{"compound": "ZnFeMn6N2", "space_group": "P4/mmm", "system": "double counting: fixed, kelvin: 600", "method": "r²SCAN+DMFT at 600 K with a fixed double counting", "minimum of the magnetic-ion character at the VBM and at the CBM (DMFT, 0 if gapless or if the gap is set by a wide band) [%]": 0.00}
{"compound": "TiSc4N5", "space_group": "C2/m", "method": "PBEsol+DMFT at 600 K", "minimum of the magnetic-ion character at the VBM and at the CBM (DMFT, 0 if gapless or if the gap is set by a wide band) [%]": 0.00}
{"compound": "Rb2SiS3 (110) surface", "space_group": "C2/m", "method": "r2SCAN meta-GGA", "surface energy γ [J/m2]": 0.20}
{"compound": "Al2Mn3Ge", "space_group": "Cmmm", "method": "r2SCAN meta-GGA", "volumetric mass density [g/cm³]": 5.81, "energy relative to competing phases [meV/atom]": 20, "E_coh [eV/atom]": 3.71, "DOS at EF [per eV per atom]": 0.42}
{"compound": "Sr4Fe6O13", "space_group": "Iba2", "method": "HSE06 hybrid DFT", "computed smallest direct band-gap energy Eg,dir [eV]": 2.55, "volumetric mass density [g/cm³]": 5.10}
{"compound": "ZnCrO5P", "space_group": "C2/c", "method": "r²SCAN+U", "average volume per atom [A^3/atom]": 11.2}
{"compound": "CuZrTiS4", "space_group": "Imma", "method": "r2SCAN meta-GGA", "remark": "the magnetic order is undecided", "maximum local magnetic moment [μB]": 0.48, "magnetisation μ0M [T]": 0.06, "absolute spin polarisation at the Fermi level [%]": 57, "energy of the lowest non-ferromagnetic order relative to the ferromagnetic state [meV per magnetic atom]": 2}
{"compound": "AlCuTeS", "space_group": "I2_12_12_1", "method": "HSE06 hybrid DFT", "computed E_gap [eV]": 1.77}
{"compound": "C14 Mn2Ta", "method": "r2SCAN meta-GGA", "average volume per atom [A^3/atom]": 14.2, "measured": "volume = 13.26 Å³/atom (diffraction)"}
{"compound": "beta′-molybdenum(VI) oxide", "method": "r²SCAN+U", "average volume per atom [A^3/atom]": 13.4, "measured": "volume = 13.18 Å³/atom (diffraction)"}
{"compound": "ZnK2Te2", "space_group": "Ibam", "method": "r2SCAN meta-GGA", "clamped-ion permittivity ε∞ computed with the r2SCAN functional": 4.54}
{"compound": "MgV2O2F6", "space_group": "P1", "method": "the RPA on the spins' coupling (on r²SCAN+U's orbitals)", "remark": "too small to rank the orders", "FM stabilisation energy in the random-phase approximation (RPA) [meV per magnetic atom]": 0.0}